Calculated properties

scandium antimonide (#194) / revTPSS / electronic density of states near the Fermi level (within about 0.2 eV): 0.229 states/eV per atom / Fermi-surface average of vF: 5.116 10⁵ m/s
Y2GaAl4Si (#38), -1.5% biaxial strain in the (001) plane / DFT (PBEsol) / electronic density of states near the Fermi level (within about 0.2 eV): 0.202 states/eV per atom / avg. in-plane stress (+ = tension): -1.290 GPa
Ni3Sn-type Mn3Sn / DFT (PBEsol) / magnetic moment per atom: 1.2 μB/atom
Nb3Au2 (#139), +1.5% uniaxial strain along [001] / DFT (r2SCAN) / mean atomic volume: 18 Å^3/atom [experiment: unstrained Nb3Au2 (I4/mmm): volume 17.34 Å³/atom (diffraction)]
MnNbGaC (#187) / DFT (PBEsol) / formation energy: -0.4 eV/atom
Mg4La2PtAg (#38) / r2SCAN+SOC / calculated electronic band gap: 0.0 eV
InMnVF6 (#149), -1.2% uniaxial strain along [11-20] / DFT (r2SCAN) / largest single-site spin moment (m_max): 4.609 μB / uniaxial stress (+ tensile, − compressive): -0.276 GPa
RaSrSTe (#160), on the lattice of BaSrSTe / DFT (PBEsol) / directionally averaged hole effective mass (harmonic mean): 0.434 mₑ / Hill-averaged shear modulus GH: 23.66 GPa / Young's modulus (Voigt–Reuss–Hill average): 60.77 GPa / second-order elastic constant C11: 74.45 GPa / second-order elastic constant C12: 27.17 GPa
IrCo6Pt5 (Cmmm) / HSE12 / calculated electronic band gap: 0.0 eV
HfTi3O8 (#71), +1.6% uniaxial strain along [100] / hybrid DFT (HSE06) / calculated electronic band gap: 3.5 eV
Co4IrAl5 (#123) / MS-B86bl / calculated electronic band gap: 0.0 eV
Rb2Ag2HfS4 (#21) / DFT (r2SCAN) / compression modulus: 25 GPa
Ti3MoAl2 (#123) / r2SCAN-L / calculated electronic band gap: 0.0 eV
Nb2Mo5 (#12) / DFT (LDA) / electronic density of states near the Fermi level (within about 0.2 eV): 0.530 states/eV per atom
Hf4Ta4MnFe7 (#215) / DFT (PBEsol) (remark: without LO-TO splitting) / highest optical phonon frequency at Γ: 259 cm-1
Hg2SnSiAs4 (#40) / PET-OMAD-S (machine-learned potential) / maximum zone-centre phonon frequency ω_max of the modelled cell: 351.9 cm-1 / total energy with respect to the I-4-ordered phase: 75.95 meV per atom
NiPt3Te4 (#69) / hybrid DFT (HSE06) / electronic density of states near the Fermi level (within about 0.2 eV): 0.058 states/eV per atom
ZnGeP2 (Pmm2) / hybrid DFT (HSE06) / crystal density: 4.146 g/cm^3 / avg. NN distance rNN: 2.352 Å [experiment: ZnGeP2 (chalcopyrite, I-42d): density 4.17 g/cm³]
K2NaGeOF5 (I4mm), +1.5% biaxial strain in the (110) plane / MACE-MPA-0+D3(BJ) (machine-learned potential) / elastic strain energy: 1.690 meV per atom / avg. in-plane stress (+ = tension): 1.203 GPa
SnZrO3 (#38), -0.5% biaxial strain in the (010) plane / GLLB-SC / directionally averaged hole effective mass (harmonic mean): 0.600 mₑ
Al5Sb3As2 (#5) / r2SCAN+D3(BJ) (remark: doubtful) / average electron effective mass: 0.34 mₑ
MgY2HfO6 (R3) / DFT (r2SCAN) / formation energy: -3.7 eV/atom
CsBaHgBi (#216) / WC / average electron effective mass: 0.15 mₑ
bismuth tungstate (#41), -3% biaxial strain in the (001) plane / DFT (PBEsol) (remark: doubtful) / average electron effective mass: 1.52 mₑ